alpha-NaOH (Cmcm) was studied in PBE0, where its computed band gap equals 5.36 eV.
sodium indium niobium sulfide (Na₂InNbS₄) (I4̄2m) was studied in HSE06, where its computed band gap equals 2.01 eV.
Experimentally, SnSb (alloy, R-3m) has a band gap of 0 eV (metallic, no gap). Within r2SCAN+rVV10, tin antimonide (SnSb) (R3m) is found to have a computed band gap of 0.00 eV.
Within r2SCAN, zirconium vanadium antimonide (ZrVSb) (I4/mmm) is found to have a computed band gap of 0.00 eV.
Rb2ZnSiTe4 (I-42m) was studied in r2SCAN, where its computed band gap equals 1.44 eV.
Within HSE06, LiCdSb (F-43m) is found to have a computed band gap of 1.05 eV.
BaB₃O₅(OH) (P2₁) was studied in r2SCAN, where its computed band gap equals 5.78 eV.
Within r2SCAN, calcium zinc germanide (CaZnGe) (P6₃/mmc) is found to have a computed band gap of 0.00 eV.
Within HSE06, Tl2La2SnTe5 (Cm) is found to have a computed band gap of 1.52 eV.
AlSeCl₇ (R3m) was studied in r2SCAN+D4, where its computed band gap equals 2.77 eV.
In the lab, AgCuS (room-temperature orthorhombic (beta), Cmc21) shows a band gap of 0.9 eV (optical diffuse reflectance). silver copper sulfide (AgCuS) (Cmcm) was studied in HSE06, where its computed band gap equals 1.11 eV.
Within r2SCAN+rVV10, PbMnTeI₂ (P3m1) is found to have a computed band gap of 1.60 eV.